DFT results

We ran DFT (r2SCAN) on NaAuTe (P6₃/mmc) (uniaxially strained by +1% along [0001]) and found that its strain energy per atom is 0.155 meV per atom and its σ (uniaxial, tension positive) is 0.265 GPa.
When AgCuCoSn (Pmm2) is calculated with DFT (PBE), the density of electronic states g(E) within roughly 0.2 eV on either side of the Fermi level is 0.443 states/eV per atom.
When GeBiSbTe4 (R-3m) (at 2 GPa) is calculated with rVV10, the harmonic mean of the directional hole effective masses is 0.045 mₑ.
When TiN (Fm3̄m) (in the unit cell of ZrN) is calculated with DFT (PBEsol), the K_0 is 88 GPa. As measured, unstrained TiN (rock salt (B1), Fm-3m) has a bulk modulus of 288 GPa.
We ran PBE+D3 on demicheleite-(Cl) (BiSCl) and found that its volume is 26.5 Å3/atom. As measured, it has a volume of 25.33 Å³/atom (diffraction).
When PtNiGeSi (Pm) (at 15 GPa) is calculated with WC, the volume is 13.2 Å3/atom.
We ran PBE+D3 on InGaAsSb (Pmm2) (+2.4% biaxial strain in the (100) plane, other dimensions held) and found that its strain energy per atom is 12.27 meV per atom and its average in-plane normal stress (+ tensile, − compressive) is 2.707 GPa.
We ran DFT (LDA) on a 2D slab of PbBr₂ and found that its CBM effective mass is 0.29 mₑ.